Calculated properties

| Compound | Space group | Functional | Result | observed |
|---|---|---|---|---|
| CdS<sub>2</sub> | No. 61 | hybrid DFT (HSE06) | calculated smallest valence-to-conduction band separation at the same k-point 2.22 eV; calculated fundamental gap including spin–orbit effects 2.07 eV | - |
| MgCr<sub>2</sub>O<sub>7</sub> | No. 205 | hybrid DFT (HSE06) | calculated smallest valence-to-conduction band separation at the same k-point 3.79 eV | - |
| Ca<sub>7</sub>N<sub>10</sub> | No. 12 | hybrid DFT (HSE06) | calculated smallest valence-to-conduction band separation at the same k-point 0.79 eV | - |
| BaSb<sub>2</sub>O<sub>6</sub> | No. 162 | hybrid DFT (HSE06) | calculated smallest valence-to-conduction band separation at the same k-point 4.94 eV; calculated fundamental gap including spin–orbit effects 4.83 eV | - |
| NaLiCdSnS<sub>4</sub> | No. 7 | HSE06+D3 | calculated smallest valence-to-conduction band separation at the same k-point 3.05 eV; calculated fundamental gap including spin–orbit effects 3.04 eV; volumetric mass density 3.43 g/cm³; formation energy ΔE<sub>cp</sub> relative to the most competing phases 46 meV/atom | - |
| LiOH | No. 129 | hybrid DFT (HSE06) | calculated smallest valence-to-conduction band separation at the same k-point 6.11 eV | - |
| pyrochlore Gd<sub>2</sub>Hf<sub>2</sub>O<sub>7</sub> | - | hybrid DFT (HSE06) | calculated smallest valence-to-conduction band separation at the same k-point 5.04 eV; calculated fundamental gap including spin–orbit effects 4.97 eV | - |
| Ta<sub>2</sub>O<sub>5</sub> | No. 12 | hybrid DFT (HSE06) | calculated smallest valence-to-conduction band separation at the same k-point 4.62 eV; calculated fundamental gap including spin–orbit effects 3.79 eV | Ta2O5 (Amm2): band gap 4.0 eV (powder, diffuse reflectance); Ta2O5 (phase not stated): band gap 4.0 eV (n-type) |